Computed values

9R-barium germanate
functional: r2SCAN
theoretical density: 6.546 g/cc
mean distance to the closest neighbouring atom: 2.097 Å
cell parameter a: 5.684 Å
unit-cell parameter c: 21.05 Å
average bond length from Ge to its 6 closest atoms: 1.922 Å
observed: BaGeO3 (hexagonal): density 4.73 g/cm³

cadmium lead sulfide (Cd5PbS6) (space group C2/m)
functional: HSE06
theoretical density: 6.258 g/cc
mean distance to the closest neighbouring atom: 2.684 Å
cell parameter a: 6.778 Å
lattice constant b: 11.77 Å
unit-cell parameter c: 6.775 Å
conventional unit cell angle β: 109.2 deg

Bi2SOTe (space group I-4m2)
functional: r2SCAN
theoretical density: 8.177 g/cc
mean distance to the closest neighbouring atom: 2.769 Å
average bond length from O to its 4 closest atoms: 2.572 Å
average bond length from S to its 4 closest atoms: 2.572 Å

Pd8Sn3Pb (space group Pm)
functional: PBEsol
theoretical density: 11.71 g/cc
mean distance to the closest neighbouring atom: 2.691 Å
cell parameter a: 5.656 Å
lattice constant b: 4.327 Å
unit-cell parameter c: 8.199 Å
conventional unit cell angle β: 90.58 deg

CrIr4Rh2Pd (space group P-4m2)
functional: r2SCAN
theoretical density: 16.79 g/cc
mean distance to the closest neighbouring atom: 2.678 Å
average bond length from Rh to its 12 closest atoms: 2.706 Å
average bond length from Ir to its 12 closest atoms: 2.706 Å

In2Al3GaTe5Se (space group Cm)
functional: HSE06+D3
theoretical density: 4.718 g/cc
mean distance to the closest neighbouring atom: 2.610 Å
cell parameter a: 18.11 Å
lattice constant b: 4.106 Å
unit-cell parameter c: 10.76 Å
conventional unit cell angle β: 105.2 deg

ordered AuCuAl0.5In1.5Te4 (space group C2)
functional: r2SCAN
theoretical density: 6.411 g/cc
mean distance to the closest neighbouring atom: 2.653 Å
cell parameter a: 8.879 Å
lattice constant b: 12.57 Å
unit-cell parameter c: 8.878 Å
conventional unit cell angle β: 90.00 deg

orthorhombic zinc tin nitride (space group Pna21)
functional: r2SCAN
theoretical density: 6.515 g/cc
mean distance to the closest neighbouring atom: 2.051 Å
cell parameter a: 5.855 Å
lattice constant b: 6.739 Å
unit-cell parameter c: 5.480 Å
average bond length from Sn to its 4 closest atoms: 2.070 Å
observed: ZnSnN2 (Pna21): a = 5.954 Å (film, synchrotron XRD, on the paper's own axes)